Computed values

According to hybrid DFT (HSE06), monoclinic Al2Cd4Sr3 (C2/m) has a V/N of 29 Å³/atom.
At the SCAN+rVV10 level, orthorhombic Al2Ru3Si (Cmmm) (+1.5% (100) biaxial strain) shows a V/N of 13 Å³/atom.
At the DFT-PBEsol level, tetragonal AgIn2NaSe4 (I-42m) shows a V/N of 29 Å³/atom.
At the SevenNet-0+D3(BJ) (machine-learned potential) level, rhombohedral ZnIn2Se4 (zinc indium selenide) (R3m) (+2% (0001) biaxial strain) shows a V/N of 27 Å³/atom. When unstrained ZnIn2Se4 (I-4) is measured, the volume is 26.60 Å³/atom (diffraction).